Computed values

CaZn2N2 (P-3m1), at the r2SCAN geometry
functional: DD-RSH-CAM with spin-orbit coupling
theoretical lowest direct bandgap: 2.10 eV
measured: band gap = 1.92 eV (trigonal, isostructural to CaMg2N2, ceramic, 300 K, photoluminescence)

Sc2Al (P63/mmc)
functional: MS2
E_f: -0.36 eV atom⁻¹

magnesium chromite (MgCr2O4) (Fd-3m)
functional: RPBE
local spin moment on Cr: 2.40 μB
measured: ordered moment = 2.2 μB (spinel, for Cr)

Tl3CuNb2Se12 (P21/c)
functional: B3LYP
remark: it relaxed far from the starting structure
cell parameter a: 10.368 Å
b: 14.903 Å
length of lattice vector c: 17.873 Å
beta: 119.54 °

chromium(III) oxide chloride (CrOCl) (Pmmn)
functional: B3LYP
remark: it relaxed far from the starting structure
E_f: -2.02 eV atom⁻¹
measured: formation enthalpy = -139 kcal/mol, or -2.01 eV/atom

NdPO4 (P21/c)
functional: optB88-vdW
effective isotropic shear modulus μ: 60.3 GPa
tensile modulus (isotropic): 155 GPa
Poisson's ratio (polycrystalline average): 0.289
elastic tensor component C11: 260 GPa
elastic tensor component C12: 69.1 GPa
elastic tensor component C13: 72.2 GPa
measured: shear modulus = 63 GPa (polycrystal), Young's modulus = 164 GPa (polycrystal)

Cs2Sb (Pnma)
functional: r²SCAN+D4
E_f: -0.57 eV atom⁻¹

niobium tin carbide MAX phase
functional: revPBE
elastic tensor component C33: 243 GPa
elastic tensor component C44: 90.8 GPa
elastic tensor component C66: 78.0 GPa